{"compound": "sodium indate (NaInO2)", "space_group": "R-3m, rhombohedral", "system": "+2.4% (0001) biaxial strain, out-of-plane dimension fixed", "method": "revPBE+D3", "remark": "doubtful", "reciprocal of the direction-averaged inverse hole effective mass [m0]": 1.931}
{"compound": "ZrTe", "space_group": "P-6m2", "system": "+1.5% biaxial strain in the (0001) plane, other dimensions held", "method": "r2SCAN+SOC", "average electron speed at the Fermi level [10⁵ m/s]": 2.926}
{"compound": "calcite-type aluminum orthoborate", "space_group": "R-3c, rhombohedral", "method": "GGA-PBEsol", "remark": "without LO-TO splitting", "highest Γ-point phonon frequency [cm⁻¹]": 1246}
{"compound": "Sc2BiAlO6", "space_group": "R3", "system": "+6.75% shear strain between [11-20] and [0001]", "method": "MS2", "effective mass of electrons [m0]": 0.87}
{"compound": "ordered In0.6Al0.2Ga0.2P", "space_group": "Cm, monoclinic", "method": "PBE+D4", "theoretical VBM–CBM gap [eV]": 1.18}
{"compound": "hexagonal niobium diboride", "method": "r2SCAN+rVV10", "Debye temperature from elastic constants [K]": 857.3, "expt.": "Debye temperature = 720 K (300 K)"}
{"compound": "Ag2CuSn", "space_group": "Pmm2, orthorhombic", "system": "-1% [001] uniaxial strain", "method": "r2SCAN meta-GGA", "longest center-to-vertex distance in the Cu coordination polyhedron [Å]": 3.027, "average lateral strain [%]": 0.392}
{"compound": "Co2AgCu", "space_group": "P-6m2, hexagonal", "method": "EAM (force field)", "lowest zone-center optical phonon frequency (negative if imaginary) [cm⁻¹]": 67.27}
{"compound": "MoSiC2", "space_group": "P6_3mc, hexagonal", "method": "PET-OMat-S (machine-learned potential)", "average volume per atom [Å³/atom]": 11.7}
{"compound": "MnNi2Sb", "space_group": "P4/mmm, tetragonal", "system": "P4/mmm atomic arrangement with 33% mixed pairs", "method": "PET-OMat-S (machine-learned potential)", "E − E(Fm-3m ordering) [meV/atom]": 113.0}
{"compound": "STO (SrTiO3)", "space_group": "Amm2, orthorhombic", "method": "PET-OMAD-S (machine-learned potential)", "average volume per atom [Å³/atom]": 11.8, "expt.": "SrTiO3 (Pm-3m): volume = 11.91 Å³/atom (diffraction)"}
{"compound": "KRbPb2O3", "space_group": "R-3m, rhombohedral", "method": "MACE-MPA-0 (machine-learned potential)", "average volume per atom [Å³/atom]": 26.0}
{"compound": "rock-salt MgS", "space_group": "Fm-3m", "method": "GW (G0W0@PBE)", "theoretical minimum vertical band gap [eV]": 4.985}
{"compound": "copper antimony diselenide (CuSbSe2)", "space_group": "P4mm, tetragonal", "method": "PBE+D3(BJ)", "average volume per atom [Å³/atom]": 22.5}
{"compound": "KLaSn2O6", "space_group": "P4/mmm, tetragonal", "method": "MACE-MPA-0+D3(BJ) (machine-learned potential)", "second-order elastic constant C44 [GPa]": 74.62, "Poisson's ratio (Voigt–Reuss–Hill average)": 0.271, "polycrystalline P-wave velocity [km/s]": 6.598, "polycrystalline shear wave velocity [km/s]": 3.700, "Debye temperature from elastic constants [K]": 514.1}
{"compound": "ordered K0.5Na0.5BiHf2O6", "space_group": "Pmm2, orthorhombic", "system": "under biaxial strain of -0.5% in the (100) plane", "method": "GGA-PBEsol", "reciprocal of the direction-averaged inverse hole effective mass [m0]": 1.732, "strain energy per atom [meV/atom]": 0.678, "average in-plane stress (tensile positive) [GPa]": -1.333}
{"compound": "rutile hafnia", "space_group": "P4_2/mnm, tetragonal", "method": "rSCAN", "theoretical VBM–CBM gap [eV]": 4.53, "expt.": "HfO2 (P21/c): band gap = 5.9 eV"}
{"compound": "D023 Pd3Tl", "system": "under biaxial strain of +0.5% in the (110) plane", "method": "MS2", "remark": "doubtful", "electronic density of states near the Fermi level (within about 0.2 eV) [states/eV per atom]": 0.376}
{"compound": "Mg5HgSTe2Se3", "space_group": "Cm, monoclinic", "system": "+2.4% (100) biaxial strain, out-of-plane dimension fixed", "method": "GGA-PBEsol", "reciprocal of the direction-averaged inverse hole effective mass [m0]": 0.398, "strain energy per atom [meV/atom]": 9.367, "average in-plane stress (tensile positive) [GPa]": 2.150}
{"compound": "Cd6SSe2Te3", "space_group": "P3m1", "method": "LAK", "effective mass of electrons [m0]": 0.10}
{"compound": "ordered In0.625Ga0.375Se0.625S0.375", "space_group": "Pm, monoclinic", "system": "under biaxial strain of +3% in the (001) plane", "method": "r2SCAN+D3(BJ)", "longest center-to-vertex distance in the Ga coordination polyhedron [Å]": 2.629, "out-of-plane strain ε_⊥ for the (001) orientation [%]": -2.262}
{"compound": "ordered Ba0.5Ca0.5Ti0.5Zr0.5O3", "space_group": "F-43m, cubic", "method": "GGA-PBE", "theoretical VBM–CBM gap [eV]": 2.38}
{"compound": "Cs2AuF4", "space_group": "I4/mmm", "method": "GGA-PBEsol", "electronic density of states near the Fermi level (within about 0.2 eV) [states/eV per atom]": 0.361}
{"compound": "ordered SnS1.5Se0.5", "space_group": "P3m1, trigonal", "system": "under biaxial strain of -3% in the (11-20) plane", "method": "PBE+D3(BJ)", "strain energy per atom [meV/atom]": 11.11, "average in-plane stress (tensile positive) [GPa]": -2.629}